Computed values

When SnS2 (R-3m) is calculated with HISS, the calculated minimum vertical band gap is 2.549 eV. As measured, SnS2 (CdI2 type, P-3m1) has a smallest direct gap of 2.88 eV (single crystal, forbidden direct transitions, optical absorption). When Au2HgGeS2Se2 (C2) is calculated with HSE06 hybrid DFT, the volume per atom is 30.1 Å³ per atom. We ran revPBE0+SOC on LuSbO4 (C2/c) and found that its volume per atom is 12.2 Å³ per atom. When Pt3Ag (P4/mmm) is calculated with SevenNet-l3i5 (machine-learned potential), the volume per atom is 16.2 Å³ per atom. Measurements on Pt3Ag (Pm-3m) find a volume of 14.83 Å³/atom (diffraction). We ran AM05 on CaIrSn (P4/nmm) (at 1.5 GPa) and found that its volume per atom is 22.1 Å³ per atom. We ran r2SCAN meta-GGA on PtNiCuAl3 (P3m1) (-2.4% uniaxial strain along [1-100]) and found that its mean ε_trans is 0.837 %. When Ta4AlW5 (P4/mmm) (+1% biaxial strain in the (001) plane) is calculated with DFT (PBEsol), the average DOS within approximately ±0.2 eV of the Fermi level is 0.692 states/eV per atom, the E_strained − E_unstrained is 3.642 meV/atom and the average in-plane stress (tensile positive) is 4.040 GPa. We ran r2SCAN meta-GGA on wolframite-type GaTaO4 (P2/c) (-2.4% biaxial strain in the (001) plane) and found that its calculated band-gap energy is 4.06 eV. In the lab, unstrained GaTaO4 (P2/c) shows a band gap of 4.61 eV (powder, diffuse reflectance). When CdMg4SSe4 (I-4m2) is calculated with r2SCAN meta-GGA, the ΔHf is -1.36 eV per atom. When NaLiSO4 (I-4) is calculated with DFT (PBEsol), the ΔHf is -1.93 eV per atom. We ran DFT-LDA on MgZrF6 (Fm-3m) and found that its volume per atom is 15.3 Å³ per atom. When MgNiIn (I4mm) is calculated with WC, the average DOS within approximately ±0.2 eV of the Fermi level is 0.390 states/eV per atom and the Fermi velocity averaged over the Fermi surface is 6.314 10⁵ m/s. When h-BN (+3% shear strain between [1-100] and [0001]) is calculated with vdW-DF3-opt2, the softest optical mode frequency at q = 0 (negative if unstable) is 50.65 cm⁻¹. When Zr4SnC2Sb (P-6m2) is calculated with MACE-MPA-0 (machine-learned potential), the G_VRH is 81.22 GPa, the E_VRH is 207.5 GPa, the elastic constant C11 is 252.8 GPa, the elastic constant C12 is 104.7 GPa, the elastic constant C13 is 106.0 GPa and the elastic constant C33 is 261.7 GPa. When Ba4As2HBr (R-3m) is calculated with r²SCAN+D4, the softest optical mode frequency at q = 0 (negative if unstable) is 34.31 cm⁻¹, the mean high-frequency relative permittivity is 5.830 and the n_avg (long-wavelength limit, mean over directions) is 2.415. We ran r2SCAN meta-GGA on orthorhombic BeSiN2 (Pna21) and found that its softest optical mode frequency at q = 0 (negative if unstable) is 303.9 cm⁻¹, its mean high-frequency relative permittivity is 4.271 and its n_avg (long-wavelength limit, mean over directions) is 2.067. We ran DFT (PBEsol) on ScMnFe3Co (R3m) and found that its volume per atom is 12.6 Å³ per atom. We ran TM on WNb6Pd (I4/mmm) and found that its volume per atom is 17.2 Å³ per atom. We ran HSE06+D3(BJ) on Ga4Al4TeSe7 (P3m1) (-1% uniaxial strain along [11-20]) and found that its volume per atom is 24.2 Å³ per atom. We ran mBJ on SnWMoS6 (Cm) (+2% uniaxial strain along [010], other dimensions held) and found that its calculated minimum vertical band gap is 0.600 eV. When Cu2CdTiS4 (I-42m) is calculated with HSE06 hybrid DFT, the crystallographic density Dx is 4.222 g/cm3, the mean distance to the closest neighbouring atom is 2.325 Å, the unit-cell edge length a is 5.541 Å, the cell parameter along the c axis is 10.65 Å and the average distance from the Cd site to its 4 nearest neighbors is 2.541 Å. When WTiRu2C4 (Pmm2) is calculated with SCAN+rVV10, the average DOS within approximately ±0.2 eV of the Fermi level is 0.254 states/eV per atom. When WZn2Ga (P4/mmm) is calculated with vdW-DF2, the average DOS within approximately ±0.2 eV of the Fermi level is 0.689 states/eV per atom, the Fermi velocity averaged over the Fermi surface is 3.853 10⁵ m/s, the G_VRH is 31.42 GPa, the E_VRH is 85.72 GPa, the elastic constant C11 is 131.7 GPa and the elastic constant C12 is 112.5 GPa. When Ta8SiC3 (P-3m1) is calculated with r²SCAN+SOC, the average DOS within approximately ±0.4 eV of the Fermi level is 0.297 states/eV per atom and the ΔE_mix vs. P-3m1 Ta2C and P-3m1 Ta2Si is 153.7 meV/atom. We ran WC on HfNi2Si2 (I4/mmm) and found that its average DOS within approximately ±0.2 eV of the Fermi level is 0.524 states/eV per atom. We ran PET-OMat-S (machine-learned potential) on Ga3SbNAs3 (Pmm2) (on the lattice of Ga3AlNAs3) (remark: without LO-TO splitting) and found that its maximum zone-center phonon frequency (no LO-TO splitting) is 398 cm⁻¹. We ran HSE06 hybrid DFT on AlNbO4 (F-43m) (on the lattice of AlVO4) and found that its calculated minimum vertical band gap is 6.706 eV. We ran MS1 on CaCd3 (Pm-3m) and found that its average DOS within approximately ±0.2 eV of the Fermi level is 0.545 states/eV per atom and its Fermi velocity averaged over the Fermi surface is 8.608 10⁵ m/s. When RbCdIrCl6 (P312) is calculated with DFT (PBEsol), the G_VRH is 7.43 GPa, the E_VRH is 19.64 GPa, the elastic constant C11 is 38.51 GPa, the elastic constant C12 is 20.03 GPa, the elastic constant C13 is 11.45 GPa and the elastic constant C33 is 18.47 GPa. When Ti2V3Pd (R-3m) is calculated with MACE-MPA-0 (machine-learned potential), the elastic constant C44 is 54.46 GPa, the ν_VRH is 0.369, the speed of sound (longitudinal, polycrystalline) is 5.967 km s⁻¹, the polycrystalline transverse sound velocity is 2.719 km s⁻¹ and the Debye temperature (elastic) is 368.9 K. When CaMg2P2O8 (P-3) is calculated with optB88-vdW, the calculated minimum vertical band gap is 4.950 eV. When hexagonal GaP (+1.2% biaxial strain in the (10-10) plane) is calculated with HSE06 hybrid DFT, the calculated band-gap energy is 2.05 eV. In the lab, GaP (P63mc) shows a band gap of 2.19 eV (nanostructure, film, 10 K, photoluminescence excitation).